Simulation summary

We ran AMSET without the carriers' screening of phonons (r²SCAN's bands fitted to HSE06's, with spin-orbit coupling) on ZnAl2SnSb4 (I-42m, #121) (temperature: 600, bands: hse06, carriers: holes, doping: 19) and found that its AMSET thermopower at 600 K for 10¹⁹ cm⁻³ hole doping is 331 μV K⁻¹, its peak thermoelectric power factor (PF) for holes calculated with AMSET at 600 K is 41.7 μW/(cm K²), its doping-optimised p-type AMSET power factor along the most favourable axis at 600 K is 42.7 μW/(cm K²), its best-to-worst-axis S²σ ratio at 600 K from AMSET, at the hole concentration that maximises the best-axis S²σ is 1.1 and its p-type zT_max at 600 K for an assumed κ_lat is 1.27. We ran r²SCAN+rVV10 on Ra6Pt2TlBi (P-6, #174) and found that its enthalpy of formation is -0.69 eV per atom. When Na3TlF6 (P31c) is calculated with r²SCAN+rVV10, the calculated band gap Eg is 4.14 eV. We ran r2SCAN meta-GGA on ZnSb2 (P41212, #92) and found that its K0 is 45 GPa. We ran HSE06 hybrid DFT on Cs7O2I3 (Cmmm) and found that its calculated band gap Eg is 1.98 eV. We ran vdW-DF3-opt2 on CsTa2RuTe2Se (P21/m) and found that its enthalpy of formation is -0.63 eV per atom. We ran strained cells' stresses (r²SCAN) on RbCu2TaTe4 (Pma2, #28) (temperature: 300, bands: hse06, carriers: electrons, doping: 19) and found that its P-wave modulus (AMSET input) is 30 GPa. We ran r2SCAN meta-GGA on ScIr2Al (Fm-3m, #225) and found that its density is 12.72 g/cm³, its cohesive energy Ec is 6.56 eV per atom and its density of states at the Fermi level is 0.055 per eV per atom. When tetragonal BiOI is calculated with HSE06 hybrid DFT, the calculated Eg (direct) is 2.63 eV. As measured, BiOI (P4/nmm) has a smallest direct gap of 1.94 eV (298 K, optical absorption). We ran r2SCAN meta-GGA on Lu2MoO6 (P321) and found that its average volume per atom is 12.8 A^3/atom. When Zn2SiO4 (Pnma) is calculated with r2SCAN meta-GGA, the enthalpy of formation is -2.20 eV per atom. In the lab, Zn2SiO4 (R-3) shows a formation enthalpy of -1643 kJ/mol (298 K, Kubaschewski's thermochemical tables). We ran r2SCAN meta-GGA on RhGe2 (C2/m, #12) and found that its density is 8.46 g/cm³, its energy relative to competing phases is 67 meV per atom, its cohesive energy Ec is 4.69 eV per atom and its density of states at the Fermi level is 0.28 per eV per atom. When Tl2Pt3S4 (Fddd, #70) is calculated with HSE06 hybrid DFT, the calculated Eg (direct) is 1.69 eV. We ran r²SCAN, intrinsic part, bands filled at 300 K on YHf2N2 (R-3m, #166) and found that its σSH (r2SCAN) is -440 ħ/e S/cm and its collinear spin Hall conductivity from r2SCAN with spins parallel to the spin current is 22 ħ/e S/cm. We ran r²SCAN+rVV10 on patrónite (VS4) and found that its largest atom-resolved magnetic moment is 0.96 Bohr magnetons, its saturation magnetisation μ_0M_s is 0.00 T and its min(E_non-FM) − EFM is -117 meV per magnetic atom. We ran HSE06 hybrid DFT on TlTaO3 (R-3, #148) and found that its calculated Eg (direct) is 4.81 eV, its calculated Eg (with SOC) is 3.74 eV, its density is 6.99 g/cm³ and its energy relative to competing phases is -70 meV per atom. We ran HSE06 hybrid DFT on Mg2VP3N8 (R3, #146) and found that its calculated band gap Eg is 3.11 eV. We ran r²SCAN+U on Sr(VO)2(PO4)2 (Fdd2, #43) and found that its Λ50 (r2SCAN+U phonon BTE, 300 K) is 34.3 nm and its 4-phonon to total scattering rate ratio τ_4ph⁻¹/τ_tot⁻¹ for heat-carrying modes (phonon BTE, r2SCAN+U, 300 K) is 6.8 %. When Sn4P3 (R-3m) (start: r²SCAN) is calculated with G₀W₀@r²SCAN, the G0W0 electron lifetime at 2 eV is 13.9 fs, the G0W0 electron inelastic mean free path at 2 eV is 15.5 nm, the hot-hole lifetime at 2 eV (G0W0) is 12.3 fs, the hole λ_inel (2 eV, G₀W₀) is 9.2 nm and the G0W0 electron inelastic mean free path at 5 eV is 2.7 nm. When baddeleyite-type TiO2 (P21/c, #14) is calculated with r²SCANh, the high-frequency relative permittivity is 6.32, the min ω_opt(Γ) is 135 cm-1 and the highest Γ-point phonon frequency including LO–TO splitting is 874 cm-1. Experimentally, TiO2 (rutile, P42/mnm) has an electronic permittivity of 7.37 (weighted mean over directions). We ran r²SCAN+rVV10 on the (001) surface of NaGeNbO5 (P21/c) and found that its E_surf is 1.24 J/m². When CuMg2Se6 (Pbca, #61) is calculated with r²SCAN+rVV10, the average volume per atom is 21.2 A^3/atom. We ran r²SCAN+rVV10 on Rb2Tl2HgMn5Te8 (P21212, #18) (temperature: 300) and found that its four-phonon (4ph) share of scattering among the phonons responsible for heat transport at 300 K from the Peierls–Boltzmann equation in r2SCAN is 29.5 % and its MFP below which phonons contribute 50% of κ_lat at 300 K (r²SCAN, BTE) is 4.1 nm. When Sb6Te13 (R-3m, #166) is calculated with rev-vdW-DF2, the average volume per atom is 32.3 A^3/atom.